DFT results

| formula | symmetry | case | theory | remark | highest phonon wavenumber at q = 0 (without LO–TO splitting) [cm⁻¹] | experimental value |
|---|---|---|---|---|---|---|
| MoWSe4 | - | sheet | PET-OMat-S+D3(BJ) (machine-learned potential) | without LO-TO splitting | 339 | - |
| hexagonal GaP | - | - | MS2 | without LO-TO splitting | 381 | GaP (F-43m): highest zone-centre phonon 366 cm⁻¹ (300 K, infrared reflectivity) |
| hexagonal MgCsCl3 | P63/mmc | under uniaxial strain of +1.5% in the [0001] direction | PBE | without LO-TO splitting | 352 | - |
| PbSnGe2 | R3m | - | vdW-DF2 | without LO-TO splitting | 172 | - |
| SnAlMo6 | Pm-3 | - | PET-MAD-S 1.6 (machine-learned potential) | without LO-TO splitting | 322 | - |
| CaF2-type CoSi2 | - | +3% shear, axes [001] and [110] | LDA | without LO-TO splitting | 356 | - |
| matlockite-type CaHBr | - | (001) biaxial strain, ε = -1% | revPBE+D3(BJ) | doubtful: it relaxed to a cell whose proportions differ from the given one's by over 8%; without LO-TO splitting | 1028 | - |
| CsKHCl | P4mm | - | optB88-vdW | without LO-TO splitting | 754 | - |
| Pb2SeTe | R-3m | +1% biaxial strain in the (0001) plane, other dimensions held | GFN1-xTB (tight binding) | without LO-TO splitting | 164 | - |
| InBN2 | P-6m2 | - | rev-vdW-DF2 | without LO-TO splitting | 889 | - |
| InP | - | - | PBE | without LO-TO splitting | 290 | highest zone-centre phonon 306.9 cm⁻¹ (zinc blende (B3), confocal micro-Raman) |
| TiO2-II | - | +1% [001] uniaxial strain, lateral dimensions fixed | GFN1-xTB (tight binding) | without LO-TO splitting | 699 | unstrained TiO2 (rutile, P42/mnm): highest zone-centre phonon 826 cm⁻¹ (single crystal, B2g mode) |
| ZnMgO2 | Cm | - | LDA | without LO-TO splitting | 576 | - |
| fluorite-type SrCl2 | Fm-3m | (001) biaxial strain, ε = +2% | r2SCAN+D3(BJ)-ATM | without LO-TO splitting | 191 | - |
| SnHfO4 | Cmmm | on the lattice of SnGeO4 | MACE-MPA-0 (machine-learned potential) | without LO-TO splitting | 901 | - |
| SrB6 | Pm-3m | - | r2SCAN | without LO-TO splitting | 1205 | - |